Computed values

In2GeS in I-42d (temperature: 300, doping: 20) was studied in r2SCAN with spin-orbit coupling, where its peak power factor with electrons at 300 K for 10 fs equals 0.7 μW/(cm K²), its peak power factor with electrons at 300 K for 10 fs along the best axis equals 0.8 μW/(cm K²), its conductivity mass with 10²⁰ holes per cm³ at 300 K equals 1.08 mₑ, its peak power factor with holes at 300 K for 10 fs equals 25.1 μW/(cm K²) and its peak power factor with holes at 300 K for 10 fs along the best axis equals 29.7 μW/(cm K²).
The (100) surface of spinel MgSc2Se4 in Fd-3m was studied in r2SCAN, where its surface energy equals 0.5 J/m2.
Cu at the Zn position (CuZn) in triclinic zinc molybdate was studied in r2SCAN, against HSE06's band edges, where its defect's donor level, below the conduction-band bottom equals 4.01 eV, its defect's acceptor level, above the valence-band top equals 3.46 eV and its defect's deepest level, from the nearer band edge equals 1.63 eV.
Ca2NbO4 in Pbam was studied in r2SCAN, where its volume equals 13 Å³/atom.
zircon-type titanium orthosilicate (spin-restricted) was studied in r2SCAN, where its density equals 4.00 g/cm³ and its cohesive energy equals 6.51 eV/atom.
Within r2SCAN, a (10-14)-oriented ScFeCo2 surface in R-3m is found to have a work function of 3.5 eV.
Ba2MgTeO6 in Fm-3m was studied in r2SCAN, where its volume equals 13 Å³/atom.
Within an estimate of Ce³⁺'s light (PBEsol ΔSCF and a learned potential's force constants), YBO3 (yttrium borate) in Cmcm is found to have an estimated Stokes shift of Ce³⁺ of 0.08 eV and an estimated width of each of Ce³⁺'s two emission bands at 300 K of 120 meV.
The (110) surface of LaPtSi in P213 was studied in r2SCAN, where its surface energy equals 1.3 J/m2.
Within r2SCAN, a neutral O-site vacancy (VO) in Ag3BO3 (silver orthoborate) in R-3c (O-rich) is found to have a formation energy of 3.5 eV.
V3O7(OH) in P21/m (scheme: MBD-FI, parts: layers) was studied in HSE06+MBD-FI (on r2SCAN+rVV10's structures), where its exfoliation energy in HSE06+MBD-FI equals 18.06 meV/Å².
Ta4Fe2N in Fd-3m was studied in r2SCAN, where its volume equals 14 Å³/atom.
Within HSE06, ordered Mg0.4Cd0.6Se in Cmc21 is found to have a volume of 28 Å³/atom.
Within r2SCAN+rVV10, without spin-orbit coupling, over all directions, orthorhombic lanthanum scandate in Pnma is found to have a mean electron effective mass of 1.45 m_e.
Within r2SCAN+rVV10, a (001)-oriented ordered Ta0.6Nb0.4 surface in I4/mmm is found to have a surface energy of 2.8 J/m2.
Nb5Se2 in I4/mmm was studied in vdW-DF3-opt2, where its computed band gap equals 0.0 eV.